orthorhombic TaMn₂Co₃ in Cmmm by r²SCAN (remark: without LO-TO splitting) => highest zone-center phonon frequency 276 cm-1
monoclinic Hf₂ZrTaS₈ in Cm, Se-on-S substitution (site 6 of 8), 1 in 16 by optB88-vdW (remark: doubtful: it includes the strain energy of another functional's geometry) => substitution energy 0.7 eV
SnSi4C3Ge2 in P3m1, P substituting for C (next to 1 Si), 1 in 9 by GGA-PBEsol => density of states within about 0.4 eV of the Fermi level 0.223 states/eV per atom
trigonal ZnO in P3m1, neutral Zn monovacancy (site 1 of 6), 36-atom cell, O-rich by mBEEF (remark: doubtful: it includes the strain energy of another functional's geometry) => formation energy 2.5 eV
cubic Ti₄N in Pm-3m, neutral Ti interstitial, 35-atom cell, N-rich by rev-vdW-DF2 (remark: doubtful: it includes the strain energy of another functional's geometry) => formation energy 4.3 eV
UPt in R-3m, (11-20) surface, 8.5 Å film by r²SCAN (remark: doubtful: the cell isn't fully relaxed) => density of states within about 0.2 eV of the Fermi level 1.243 states/eV per atom, spin polarisation near the Fermi level 40.85 %, largest spin moment on one atom 2.751 μB
fluorite-type PtIn₂, Pb-on-In substitution, 1 in 16 by HSE03 => density of states within about 0.4 eV of the Fermi level 0.385 states/eV per atom
orthorhombic K₂TlPO₄ (100) surface in Imm2, 11.3 Å film by HSE => surface energy 0.3 J/m2
trigonal CdZn₇S₅Se₃ in P3m1, Sb-on-S substitution (site 2 of 5), 1 in 15 by r²SCAN (remark: doubtful: the moment doesn't fit the electron count, so bands are partly filled on this k-mesh) => net spin moment of the cell 0.750 μB, largest spin moment on one atom 0.208 μB
orthorhombic Mg₄La₂PtPd (010) surface in Amm2, 10.7 Å film by SevenNet-0 (machine-learned potential) => surface energy 0.7 J/m2
monoclinic Ta₄MoSSe₉ in Cm by OFR2 => density of states within about 0.4 eV of the Fermi level 0.543 states/eV per atom
monoclinic Ir₂Ga₉ in Pc, Ge-on-Ga substitution (site 4 of 9), 1 in 36 by GGA-PBEsol => substitution energy 0.2 eV
orthorhombic Co₃B in Pnma by r²SCAN => volume 9 Å³/atom; vs expt.: volume 9.54 Å³/atom (diffraction)
hexagonal VSn₂ (0001) surface in P6₂22, 4.9 Å film by r²SCAN => net magnetic moment 1.2 μB/atom
orthorhombic Mg₃Au₂In in Pmc2₁ by r²SCAN => density of states within about 0.4 eV of the Fermi level 0.278 states/eV per atom
tetragonal WRhNi₆ (100) surface in I4/mmm, 5.5 Å film by r²SCAN => density of states within about 0.2 eV of the Fermi level 1.196 states/eV per atom, spin polarisation near the Fermi level -39.65 %, largest spin moment on one atom 0.688 μB
SrCu2As2 in P4/nmm, (100) surface, 6.4 Å film by SevenNet-l3i5 (machine-learned potential) => surface energy 0.6 J/m2
AgGaOS in P21/c, (001) surface, 5.8 Å film by DFT-LDA (remark: doubtful: it includes the strain energy of another functional's geometry) => surface energy 0.6 J/m2
InGaPSb in P-4m2, Si substituting for Sb (next to 4 Ga), 1 in 8 by r²SCAN => calculated gap between filled and empty levels 0.000 eV
trigonal Pt₂PdTe₃Se₃ in P31m by rVV10 => density of states within about 0.4 eV of the Fermi level 0.375 states/eV per atom, energy of mixing from Pt2PdTe6 and Pt2PdSe6 in the P-31m structure 4.406 meV/atom
Sc6CuTeSe in P-6 by MACE-MPA-0 (machine-learned potential) => transverse speed of sound in a polycrystal 2.727 km/s, elastic Debye temperature 328.1 K
tetragonal TiTaMoAl (110) surface in P4mm, 6.9 Å film by r2SCAN+SOC => work function 4.7 eV
orthorhombic La₅FeAg₂ (010) surface in Pbam, 6.1 Å film by GGA-PBEsol (remark: doubtful) => density of states within about 0.2 eV of the Fermi level 1.098 states/eV per atom
tetragonal BaPt₂Zn₂ (100) surface in I4/mmm, 10.8 Å film by r2SCAN+SOC => work function 3.4 eV